Computed values

AM05 gives a neutral Mn vacancy in MnO [R3̄m] (28-atom cell, Mn-rich) a ΔE_f of -0.5 eV.

DFT-PBE gives a neutral Zn vacancy (site 2 of 3) in MgZn₃O₄ [Pm] (32-atom cell) a theoretical widest DOS gap near the Fermi level E_F of 1.708 eV and a theoretical energy gap between occupied and unoccupied states of 0.000 eV. Measurements on MgZn3O4 (alloy, P63mc) find a band gap of 3.83 eV (film, optical absorption).

DFT (r2SCAN) gives Sn3Si2C4Ge [P1] (remark: doubtful: it includes the strain energy of another functional's geometry) an energy relative to the composition-weighted average of Si₅C₄Ge and Sn₅C₄Ge in their I4̄ forms of 35.66 meV per atom.

DFT (r2SCAN) gives a Te-for-As substitution in Mg₂AsH [P4/mmm] (1 in 8) (remark: doubtful: it includes the strain energy of another functional's geometry) a substitution energy E_sub of 0.3 eV.

DFT-PBEsol predicts that the (11-20) surface of MnFeNi [P3m1] (6.1 Å film) (remark: doubtful) has a mean nearest-neighbor separation of 2.287 Å, a slab thickness between the outermost nuclei of 4.724 Å and a minimum nearest-neighbour distance of 2.238 Å.

PBE+D3(BJ) predicts that α-TiCl₃ [R3̄] has an a of 5.944 Å, a c of 17.52 Å, a density of 2.866 g/cm^3, a mean nearest-neighbor separation of 2.410 Å and an avg. interlayer spacing of 5.841 Å. In the lab, it shows a = 6.13, c = 17.54 Å (DO5) and a density of 2.66 g/cm³ (α, 293 K, pycnometry).

PBE+D4 predicts that a neutral Mg antisite on the Lu site in MgLuIn₃Ga₃ [P4̄m2] (32-atom cell, from the pure elements) (remark: doubtful: it includes the strain energy of another functional's geometry) has a ΔE_f of 1.4 eV.

DFT-PBE predicts that PdNiSi₂ [P2₁/m] has a density of states within about 0.2 eV of the Fermi energy of 0.354 states/eV per atom.

DFT (LDA) gives a neutral Ta antisite on the Zr site in HfTa₂ZrSi₄ [Pmm2] (32-atom cell, from the pure elements) a ΔE_f of 0.3 eV.

SevenNet-l3i5 (machine-learned potential) gives KO [P-62m] a formation energy of -1.0 eV/atom. When K2O2 (Cmce) is measured, the formation enthalpy is -494.1 kJ/mol (298.15 K).

DFT-PBE gives a (112̄0) slab of CaMg (about 7 Å thick ({110} on the underlying cubic axes), with Li for the outermost Ca) a density of states within about 0.2 eV of the Fermi energy of 0.873 states/eV per atom.

DFT (LDA) gives C substituting for Ge (site 3 of 4) in SiGe [Pmm2] (1 in 12) a substitution energy E_sub of 1.6 eV.

PBE0@PBE gives CdSnI₃Br [Cm] a theoretical energy band gap of 3.1 eV.

hybrid DFT (HSE06) gives a neutral native B interstitial in GaBSb₂ [P4̄m2] (32-atom cell) a total magnetic moment per cell of 0.999 Bohr magnetons and a maximum atom-resolved spin moment of 0.136 Bohr magnetons.

r²SCAN+D4 gives rock-salt MgO(110) (14.9 Å film) a theoretical direct gap E_g,dir of 2.724 eV. Experiment gives bulk MgO (magnesia, Fm-3m) a band gap of 7.8 eV.

DFT-PBEsol gives a neutral Cu vacancy (next to 12 Cu) in Cu₃Ge [P6̄m2] (36-atom cell, Cu-rich) (remark: doubtful) a ΔE_f of 1.3 eV.